TaRhCo in P63/mmc, +3% biaxial strain in the (0001) plane / r²SCAN / calculated E_gap 0.00 eV
ordered Rb1.5K0.5Te in P-4m2 / HSE / calculated direct gap Eg,dir 2.718 eV
Ag2 Sr1 Te2 in P-3m1 / MS2 / heat of formation -0.74 eV per atom
Mg1 Pb3 Se1 Te3 in Amm2 / HSE / calculated E_gap 1.07 eV
Ca5 Mg1 in P-6m2 / r2SCAN+SOC / density of electronic states g(E) within roughly 0.2 eV on either side of the Fermi level 1.133 states/eV per atom
Cu2CdGeS2Se2 in Fmm2, -3.6% biaxial strain in the (001) plane, other dimensions held / GGA-PBEsol (remark: without LO-TO splitting) / maximum zone-center phonon frequency (no LO-TO splitting) 376 cm-1
Be1 Cd2 S1 Te2 in I-4m2 / PET-OMAD-S (machine-learned potential) / heat of formation -0.42 eV per atom
Al5 As4 N1 in Imm2 / GFN1-xTB (tight binding) / highest zone-center phonon frequency of the computed cell 513.8 cm-1
Al2 Co1 Cu1 in Imm2 / HSEsol / calculated E_gap 0.00 eV
Cu1 Sb3 Zr2 in P-4m2 / r²SCAN / a-axis lattice constant 3.926 angstrom / lattice constant c 8.632 angstrom / ρ 7.628 g/cc / mean distance to the closest neighbouring atom 2.889 angstrom; vs measured: a = 3.94, c = 8.697 Å (diffraction)
beta-Ga2Se3, under biaxial strain of +1.6% in the (001) plane, other dimensions fixed / DD-r2SCANH / calculated E_gap 2.39 eV; vs measured: unstrained Ga2Se3 (β, Cc): band gap = 1.98 eV (300 K, indirect, optical absorption)
CdO in Pm-3m / r²SCAN / heat of formation -0.84 eV per atom; vs measured: CdO (cubic, Fm-3m): formation enthalpy = -258.4 kJ/mol (298 K)
I6 Po1 Rb2 in I4/m / GGA-PBEsol / heat of formation -1.03 eV per atom
B2 Co3 Sc1 in P6/mmm, +3% uniaxial deformation along [11-20], cell otherwise fixed / TM / density of electronic states g(E) within roughly 0.2 eV on either side of the Fermi level 0.553 states/eV per atom / strain energy 10.75 meV atom⁻¹ / σ_uniaxial (tensile > 0) 11.36 GPa
Co1 Ge1 Ir1 Mn1 in F-43m / HSE / lowest optical phonon frequency at Γ (imaginary shown as negative) 173.7 cm-1
O4 Sc1 V1 in P2/c, under uniaxial strain of -1.6% in the [010] direction / r2SCANh / calculated E_gap 3.05 eV; vs measured: unstrained O4 Sc1 V1 (I41/amd): optical gap = 3.49 eV (77 K, lowest band of the luminescence excitation spectrum)